Calculated properties

[DFT-LDA] Ba3BPO3 (P63/mmc, No. 194), (0001) biaxial strain, ε = -1%: relative permittivity εr (electronic contribution, averaged over directions) = 5.319, static refractive index n(0) averaged over directions = 2.306
[GGA-PBE] AlSc2YN4 (I4/mmm, No. 139): calculated Eg (direct) = 0.378 eV
[HSE] rutile GeO2, (100) plane strained biaxially by +2%, remaining dimensions unchanged: calculated Eg (direct) = 3.028 eV [experimental value: unstrained GeO2 (rutile, P42/mnm): band gap = 4.68 eV (10 K, optical absorption)]
[GGA-PBEsol] GaInSc2Se6 (R3, No. 146), (0001) biaxial strain, ε = -1%: average volume per atom = 23.3 Å^3/atom
[GGA-PBE] Ti3W4ZrSi8 (Pm, No. 6), +1.5% [100] uniaxial strain, lateral dimensions fixed: D(E) averaged from about 0.4 eV below to about 0.4 eV above EF = 0.642 states/eV per atom, degree of spin polarisation around EF = 0.12 %, largest atomic spin magnetic moment = 0.123 μ_B, strain-induced change in total energy = 2.652 meV/atom, applied uniaxial stress (σ > 0 for tension) = 3.658 GPa
[revPBE] BiSb5Te9, sheet, +2% uniaxial strain in its plane, at right angles to a shortest lattice vector, other dimensions held: calculated bandgap = 0.60 eV
[GGA-PBE] SnWO4 (P4/mmm, No. 123), (110) biaxial strain, ε = +1.2%: D(E) averaged from about 0.2 eV below to about 0.2 eV above EF = 0.648 states/eV per atom, average in-plane stress (tensile positive) = 5.940 GPa
[GGA-PBEsol] TaZr (P-3m1, No. 164): D(E) averaged from about 0.2 eV below to about 0.2 eV above EF = 1.480 states/eV per atom, ⟨vF⟩ = 3.000 10⁵ m/s
[GGA-PBEsol] ordered Si0.5Sn0.5 (R-3m, No. 166): average volume per atom = 26.9 Å^3/atom
[PET-OMat-S (machine-learned potential)] ZrMoN2 (P4/mmm, No. 123): average volume per atom = 11.1 Å^3/atom
[PET-OMat-S (machine-learned potential)] Mn5FeSn2 (Amm2): lowest optical phonon frequency at Γ (imaginary shown as negative) = 94.89 cm-1
[GGA-PBEsol] Au3Li (I4/mmm, No. 139), (001) biaxial strain, ε = +1.5%: D(E) averaged from about 0.2 eV below to about 0.2 eV above EF = 0.259 states/eV per atom, ⟨vF⟩ = 10.25 10⁵ m/s
[GGA-PBEsol] Al6Cu2CoMn3 (P4/mmm, No. 123), 20 GPa: magnetization M = 0.41 μB/atom
[PET-OMAD-S (machine-learned potential)] MgSiAs2 (P3m1): lowest optical phonon frequency at Γ (imaginary shown as negative) = 62.42 cm-1
[PET-OMat-S (machine-learned potential)] TaNb4N5 (P-6m2): ΔHf = -1.15 eV/atom
[PBE+U] VPbBO4 (Cmce, No. 64): a = 11.20 Å, unit-cell parameter b = 9.586 Å, c = 6.392 Å
[GW (G0W0 from PBE)] wurtzite LiF, (11-20) biaxial strain, ε = -2%: calculated bandgap = 12.03 eV [experimental value: unstrained LiF (Fm-3m): band gap = 13.7 eV (single crystal, optical absorption)]
[MACE-MPA-0 (machine-learned potential)] Al2GaScN4 (P3m1, No. 156): ΔHf = -1.23 eV/atom
[GGA-PBE] Cd3SSeTe (Imm2, No. 44), (001) biaxial strain, ε = +2%: maximum first-shell bond length around tellurium = 2.836 Å, relative change in the (001) interplanar spacing = -2.863 %
[PET-OMAD-S (machine-learned potential)] RuV2TaCN3 (P3m1, No. 156): C44 = 186.5 GPa
[GGA-PBEsol] CdSn2SeTe2 (P3m1, No. 156), fixed Sn2GeSeTe2 cell: Hill-averaged shear modulus GH = 21.03 GPa, VRH Young's modulus = 55.87 GPa, C11 = 83.62 GPa, C12 = 36.17 GPa, C13 = 44.05 GPa, C33 = 72.52 GPa
[GGA-PBEsol] wurtzite InN, (10-10) biaxial strain, ε = -3%: average volume per atom = 15.0 Å^3/atom [experimental value: unstrained InN (P63mc): volume = 15.39 Å³/atom (diffraction)]
[r²SCAN] BaSrHfTiO6 (Cm) (remark: doubtful): orientationally averaged effective hole mass (harmonic average) = 1.230 m_0
[PET-OMat-S (machine-learned potential)] Nb2TaAsP2 (Cm, No. 8), ε_[100] = +1%, uniaxial: average volume per atom = 16.7 Å^3/atom
[GGA-PBE] ordered PtSi0.75Ge0.25 (Pm, No. 6), (001) plane strained biaxially by +3%, remaining dimensions unchanged: D(E) averaged from about 0.2 eV below to about 0.2 eV above EF = 0.273 states/eV per atom, strain-induced change in total energy = 28.06 meV/atom, average in-plane stress (tensile positive) = 8.790 GPa
[PBE+D3(BJ)] TiSeTe (R3m, No. 160): ΔHf = -0.80 eV/atom
[GGA-PBE] NiPt (P2): ΔHf = -0.06 eV/atom [experimental value: NiPt (P4/mmm): formation enthalpy = -19 kJ/mol (298 K, calorimetry)]
[PET-MAD-S 1.6 (machine-learned potential)] InGaSbBi (R3m), +3% biaxial strain in the (10-10) plane: strain-induced change in total energy = 13.68 meV/atom, average in-plane stress (tensile positive) = 2.117 GPa
[GGA-PBEsol] 2H-Si0.5Ge0.5 (remark: doubtful: it includes the strain energy of another functional's geometry): energy per atom referenced to the R-3m structure = 13.73 meV/atom
[PET-OMAD-S (machine-learned potential)] NbTaV2Si4 (Pmmm), at 16 GPa: average volume per atom = 13.0 Å^3/atom
[MACE-MPA-0 (machine-learned potential)] Co2NiPtGe2Si2 (I4mm): average volume per atom = 13.1 Å^3/atom
[SevenNet-0 (machine-learned potential)] Co3Zr3GeSi2 (P-62m, No. 189): average volume per atom = 15.2 Å^3/atom